{"formula": "AlCCrNb", "sg": "P-6m2", "case": "biaxially strained by +0.8% in the (11-20) plane", "xc": "optB88-vdW", "volume [Å³ per atom]": 13.2}
{"formula": "GaLuN₃Y", "sg": "Imm2", "case": "at 6 GPa", "xc": "GGA-PBE", "volume [Å³ per atom]": 12.4}
{"formula": "TiSi4C5", "sg": "R3m", "case": "+2.4% biaxial strain in the (11-20) plane, other dimensions held", "xc": "GGA-PBE", "mean distance to the nearest neighbour [Å]": 1.937, "shortest distance from Ti to its first shell of neighbours [Å]": 2.015, "longest distance from Ti to its first shell of neighbours [Å]": 2.133}
{"formula": "cesium hexafluoroarsenate", "sg": "R-3", "xc": "GGA-PBE", "remark": "doubtful; without LO-TO splitting", "top optical phonon [cm⁻¹]": 637}
{"formula": "Al₅As₂PSb₂", "sg": "Cm", "case": "uniaxial [001] strain of +1.2%", "xc": "PET-MAD-S 1.6 (machine-learned potential)", "volume [Å³ per atom]": 25.0}
{"formula": "MoSe₄W", "case": "isolated sheet", "xc": "HSE06@PBE", "computed band gap [eV]": 2.09}
{"formula": "HfS₄Zr", "sg": "P-4m2", "xc": "GGA-PBEsol", "volume [Å³ per atom]": 19.9}
{"formula": "perovskite potassium nickel trifluoride", "case": "biaxially strained by +1.5% in the (001) plane", "xc": "PBEsol+U", "remark": "not the ground state", "lowest optical phonon at the zone centre (negative if imaginary) [cm⁻¹]": 122.3}
{"formula": "Br₄CMg₄", "sg": "I4/mmm", "xc": "GGA-PBE", "computed smallest direct gap [eV]": 0.904}
{"formula": "O₅TaV", "sg": "Pm", "case": "fixed TaNbO₅ cell", "xc": "PW91", "computed smallest direct gap [eV]": 1.001}
{"formula": "Ga₅Hg", "sg": "P-6m2", "xc": "revTPSS", "volume [Å³ per atom]": 18.7}
{"formula": "IrCuAl6", "sg": "P-6m2", "xc": "r²SCAN", "volume [Å³ per atom]": 15.2}
{"formula": "L10 CuNi", "xc": "WC", "remark": "doubtful: the average over energy may be far from the value at the Fermi level itself, and can even change the other way", "density of states within about 0.2 eV of the Fermi level [states/eV per atom]": 1.413}
{"formula": "BP", "sg": "P-6m2", "case": "+1% biaxial strain in the (0001) plane", "xc": "GFN1-xTB (tight binding)", "volume [Å³ per atom]": 16.2, "experiment": "unstrained BP (F-43m): volume 11.68 Å³/atom (diffraction)"}
{"formula": "N₅Ta₂W₃", "sg": "P-6m2", "case": "+2.4% biaxial (0001) strain at constant perpendicular cell length", "xc": "GGA-PBE", "density of states within about 0.2 eV of the Fermi level [states/eV per atom]": 0.394, "energy relative to the unstrained cell [meV/atom]": 29.07, "mean in-plane stress, positive in tension [GPa]": 17.44}
{"formula": "Hf3VC4", "sg": "Pm-3m", "xc": "r²SCAN", "energy of formation [eV per atom]": -0.91}